First-principles data

formula, space group, case, lab value, theory, remark, result
SiC, R-3m, -, "SiC (phase not stated): bulk modulus = 226 GPa (ceramic, ultrasonic pulse-echo)", PET-OMat-S (machine-learned potential), -, bulk modulus B0 173 GPa
AgSn2As2, "R-3m, No. 166", -, -, r2SCAN, -, density of electronic states g(E) within roughly 0.2 eV on either side of the Fermi level 0.324 states/eV per atom
TaWCo6, "P4/mmm, No. 123", -, -, SCAN, doubtful, volume 11.4 A^3/atom
Hg6S5Se, P-4m2, -, -, rev-vdW-DF2, -, volume 27.0 A^3/atom
ordered In0.5Ga1.5O3, "Cm, No. 8", +3% (010) biaxial strain, -, GFN1-xTB (tight binding), -, volume 12.4 A^3/atom
K2SeBr6, "Fm-3m, No. 225", -, -, GW (G₀W₀@PBEsol), -, calculated electronic band gap 2.91 eV
Hf2ZrO6, "P-3m1, No. 164", -, -, PBEsol, -, me* 0.93 m0
ordered InGa0.5Al0.5O3, "P-6m2, No. 187", "under biaxial strain of +2% in the (11-20) plane, other dimensions fixed", -, PBEsol, -, mean nearest-neighbour (NN) spacing 1.992 Å; shortest In–neighbor distance in the first coordination shell 2.204 Å; longest center-to-vertex distance in the In coordination polyhedron 2.222 Å
Ca2AgSn, "Amm2, No. 38", uniaxial strain ε = -0.8% along [001], -, PBEsol, -, calculated electronic band gap 0.00 eV
ordered Sn0.25Si0.75O2, "C2/m, No. 12", +1% (100) biaxial strain, -, rigid-ion Morse (force field), -, ΔE vs. the undeformed cell 2.837 meV/atom; half-trace of the in-plane stress tensor (compression negative) 4.909 GPa
MoSSe, "P-6m2, No. 187", uniaxial strain ε = -1.6% along [1-100], "MoSSe (Janus 2H-type monolayer, P3m1): highest zone-centre phonon = 444 cm⁻¹ (monolayer, 10 K, Raman)", LDA, without LO-TO splitting, highest phonon wavenumber at q = 0 (without LO–TO splitting) 467 cm^-1
Mn2ZnCoGe2, "P-6m2, No. 187", -, -, AM05, -, volume 12.6 A^3/atom
γ-GaSe, R3m, +2.4% biaxial strain in the (0001) plane, -, PET-OMAD-S+D3(BJ) (machine-learned potential), -, ΔE vs. the undeformed cell 8.951 meV/atom; half-trace of the in-plane stress tensor (compression negative) 2.522 GPa
LuScTa2O8, P2, -, -, SevenNet-0 (machine-learned potential), -, bulk modulus B0 155 GPa
Li2SeO3, "Cc, No. 9", -, -, WC, doubtful, hole conductivity effective mass (directional harmonic mean) 2.709 m0
ordered Mg0.4Zn0.6S0.8Se0.2, "R3m, No. 160", -, -, PET-MAD-S 1.6+D3(BJ) (machine-learned potential), -, stiffness matrix element C44 21.75 GPa; νH 0.327; longitudinal acoustic velocity (polycrystalline average) 5.341 km s⁻¹; vt (polycrystal) 2.707 km s⁻¹; ΘD (elastic) 326.9 K
zincblende GaBi, -, "uniaxially strained by +1.6% along [001], zero transverse strain", -, PBEsol, "doubtful: the k-mesh, or the interpolation on it, may be too coarse", density of electronic states g(E) within roughly 0.2 eV on either side of the Fermi level 0.116 states/eV per atom
GaBPSb, P3m1, +1.6% biaxial strain in the (10-10) plane, -, LDA, without LO-TO splitting, highest phonon wavenumber at q = 0 (without LO–TO splitting) 653 cm^-1
Bi2O2Te, "I4/mmm, No. 139", -, -, MACE-MPA-0 (machine-learned potential), -, volume 20.6 A^3/atom
Na3AsS3, "R3c, No. 161", -, -, PBEsol, -, me* 1.05 m0
InGaNAs, "Pm, No. 6", uniaxial strain ε = -0.5% along [010], -, PBE+D4, -, calculated electronic band gap 0.00 eV
Ru3PtRh2, "P3m1, No. 156", -2% (0001) biaxial strain, -, LDA, -, total density of states (TDOS) at EF 1.146 states/eV per atom; half-trace of the in-plane stress tensor (compression negative) -14.43 GPa
RuMo2Si6, "P-3m1, No. 164", pressure: 3 GPa, -, MACE-MPA-0 (machine-learned potential), -, volume 14.6 A^3/atom
Ga3PAsSb, P3m1, -0.75% biaxial strain in the (0001) plane, -, PET-OMat-S (machine-learned potential), -, volume 24.5 A^3/atom
Sn4Si3C, "Pm, No. 6", -, -, revTPSS, -, volume 21.5 A^3/atom
Li6SbBi, "R-3m, No. 166", -0.5% (0001) biaxial strain, -, HSE06@PBE, -, calculated minimum direct energy gap 1.709 eV
ordered Hf0.6Zr0.4C, "C2/m, No. 12", uniaxial strain ε = -0.8% along [001], -, PET-OMat-S (machine-learned potential), -, volume 12.7 A^3/atom
AuCu3-type YIn3, Pm-3m, -, -, PBEsol, -, min. optical phonon freq. at Γ (imag. as negative) 94.74 cm^-1
Sb2STe2, "C2/m, No. 12", +0.75% [010]/[100] shear strain, -, LDA, -, calculated electronic band gap 0.00 eV
ZrTa2C3, "P-3m1, No. 164", -, -, r2SCAN, doubtful: it includes the strain energy of another functional's geometry, ΔHf -0.87 eV/atom
ordered In0.25Ga0.75S, "P3m1, No. 156", -, -, PET-OMAD-S+D3(BJ) (machine-learned potential), -, ΔHf -0.68 eV/atom
HgZn3S4, P3m1, -2% biaxial strain in the (10-10) plane, -, PBEsol, -, cell parameter along the c axis 12.57 Å; D_calc 5.382 g/cc; mean nearest-neighbour (NN) spacing 2.323 Å; shortest Hg–neighbor distance in the first coordination shell 2.475 Å; longest center-to-vertex distance in the Hg coordination polyhedron 2.490 Å; lattice strain Δd/d0 of the (10-10) planes 1.993 %